Simulation summary

hybrid DFT (HSE06) predicts that pyrite-type magnesium peroxide (uniaxial [001] strain of -3%) has a theoretical smallest direct gap of 6.663 eV, an energy relative to the unstrained cell of 6.450 meV/atom and a uniaxial stress, positive in tension of -7.426 GPa. Experiment gives MgO2 (Pa-3) an optical gap of 4.41 eV (nanostructure, UV-Vis absorption).
PBEsol+DMFT predicts that La3FeBi in R3m, no. 160 has a largest lasting moment of a d shell in the paramagnet of 0.157 μB, a largest instantaneous moment of a d shell of 1.679 μB and a mass enhancement of the quasiparticles of 1.073.
DFT (r2SCAN) predicts that B2PSb in R3m has a lattice constant a of 3.469 Å, a lattice constant c of 17.08 Å, a density of 4.880 g/cm³, a mean distance to the nearest neighbour of 2.033 Å, a shortest distance from B to its first shell of neighbours of 1.929 Å and a longest distance from B to its first shell of neighbours of 2.293 Å.
DFT (LDA) predicts that Ruddlesden-Popper Ba2ZrO4 (P = 6 GPa) has a theoretical smallest direct gap of 3.099 eV.